At the rev-vdW-DF2 level, Pt4SSeTe6 (Pm) shows a ρ of 9.558 g/cm^3, a mean NN distance of 2.606 Å, a unit cell dimension a of 5.733 Å, a lattice constant b of 3.933 Å, a c of 12.77 Å and a lattice angle β of the conventional cell of 90.77 °.
At the DFT (r2SCAN) level, γ-CuTi (#129) (uniaxial strain ε = -1.5% along [110]) shows a cell volume per atom of 14 Å^3/atom. Experimentally, unstrained CuTi (P4/nmm) has a volume of 14.22 Å³/atom (diffraction).
According to DFT (PBEsol), anatase HfO2 (I41/amd) (+1.2% shear strain between [110] and [001]) has a lowest zone-centre optic mode frequency (negative when imaginary) of 117.0 1/cm and an average ε<sub>∞</sub> of 4.140. As measured, unstrained HfO2 (phase not stated) has an electronic permittivity of 4 (refractive index squared).
At the DFT-LDA level, ordered GaP<sub>0.2</sub>As<sub>0.8</sub> (#160) shows a hole conductivity effective mass (directional harmonic mean) of 0.074 mₑ.
At the DFT (PBEsol) level, ordered Si<sub>0.5</sub>Ge<sub>0.5</sub> (#8) (P = 0.5 GPa) (remark: without LO-TO splitting) shows a top zone-centre optical mode of 479 1/cm. Experimentally, Si0.5Ge0.5 (diamond-type random alloy, Fd-3m) has a highest zone-centre phonon of 490 cm⁻¹ (film, 300 K, Raman scattering).
At the DFT (PBEsol) level, olivine FeO<sub>4</sub>P (remark: not the ground state) shows a net spin moment of 0.8 μB per atom.
At the DFT (PBE) level, Pd3Ni5Ge2Si2 (P3m1) shows a N(E) within ~0.4 eV of E<sub>F</sub> of 0.467 states/eV per atom.
At the PBEsol+D3 level, ordered InSe<sub>0.5</sub>S<sub>0.5</sub> (#187) (remark: doubtful: it includes the strain energy of another functional's geometry) shows a heat of formation of -0.5 eV/atom.
According to GLLB-SC, ordered Ge<sub>0.5</sub>Si<sub>0.5</sub>P (#156) has a computed E<sub>g</sub> of 1.7 eV.
At the DFT (PBEsol) level, Ce<sub>2</sub>O<sub>6</sub>Ti (#164) shows a unit cell dimension a of 3.754 Å, a c of 8.688 Å, a ρ of 6.641 g/cm^3 and a mean NN distance of 2.158 Å.
According to MACE-MPA-0 (machine-learned potential), O<sub>9</sub>Pb<sub>3</sub>Sn<sub>2</sub>Zr (#65) has a cell volume per atom of 14 Å^3/atom.
According to DFT (PBEsol), AgCoCrFe (#216) (lattice parameters set to CrFeCoZn values) (remark: doubtful) has a N(E) within ~0.2 eV of E<sub>F</sub> of 1.667 states/eV per atom and a spin polarization around the Fermi energy of 34.86 %.